Calculated properties

Task: estimate the PBEsol result for tetragonal CoAgAl₂ (P4/mmm).
Answer: E_f -0.36 eV per atom

Task: estimate the r2SCAN result for Ga2Al3Sb5 (Imm2) (-0.75% biaxial strain in the (100) plane).
Answer: electron effective mass m* 0.17 m_e

Q: What does PBEsol give for orthorhombic ordered Ge₀.₈Si₀.₂ (Imma) (-2% (010) biaxial strain)?
A: The a is 4.019 Å, the cell length b is 3.899 Å, the unit cell dimension c is 27.42 Å, the mass density is 4.924 g/cm³, the average nearest-neighbour interatomic distance is 2.394 Å and the shortest bond length from Ge to its first coordination sphere is 2.374 Å.

Q: What does HSE06 give for rocksalt germanium telluride?
A: The theoretical minimum direct band gap is 0.347 eV.

Experimentally, WS2 (P63/mmc) has a volume of 17.68 Å³/atom (diffraction).
Task: estimate the GFN1-xTB (tight binding) result for hexagonal tungsten disulfide (P6₃/mmc).
Answer: atomic volume 17.1 Å^3/atom

Task: estimate the PBE result for Cu2MnPtS4 (I-42m).
Answer: net magnetic moment μ 0.28 μB/atom

Task: estimate the PBE+D3 result for cubic NaBi₂ (Fd3̄m).
Answer: theoretical band gap 0.00 eV

Task: estimate the GFN1-xTB (tight binding) result for monoclinic InGa₅N₆ (Cm) ((001)-plane biaxial strain: +2%, cell clamped out of plane).
Answer: strain energy 7.147 meV atom⁻¹ and average in-plane stress (tensile positive) 4.008 GPa

Q: What does optB88-vdW give for orthorhombic NbMo₃ (Cmmm) (-2% uniaxial strain parallel to [010])?
A: The atomic volume is 16.2 Å^3/atom.

Q: What does PBE give for monoclinic ordered Na₀.₅Li₀.₅Ge (C2/c) (remark: doubtful: the gap is so narrow that the bands may be inverted)?
A: The electron effective mass m* is 0.53 m_e.

Task: estimate the PET-MAD-S 1.6 (machine-learned potential) result for monoclinic HfTa₂Nb₄N₇ (Cm) (+1% (001) biaxial strain).
Answer: strain energy 3.110 meV atom⁻¹ and average in-plane stress (tensile positive) 4.498 GPa

Q: What does PW91 give for rhombohedral ordered MnS₀.₅Te₀.₅ (R3m) ([0001], [112̄0] shear strain component = +2.25%)?
A: The theoretical band gap is 0.00 eV.

Q: What does non-SCC DFTB (tight binding) give for tetragonal silica (I4₁/amd) (-2.4% uniaxial strain parallel to [100])?
A: The strain energy is 8.171 meV atom⁻¹ and the uniaxial stress (+ tensile, − compressive) is -13.70 GPa.

Task: estimate the MS2 result for NbGeC2 (P3m1).
Answer: theoretical band gap 0.00 eV

Experimentally, unstrained LiNbO2 (P63/mmc) has a volume of 9.66 Å³/atom (diffraction).
Task: estimate the MACE-MPA-0 (machine-learned potential) result for layered lithium niobite (+0.5% (0001) biaxial strain).
Answer: atomic volume 10.2 Å^3/atom

Q: What does PBEsol give for Zn6S3SeTe2 (P3m1)?
A: The hole effective mass (harmonic mean over directions) is 0.288 m_e.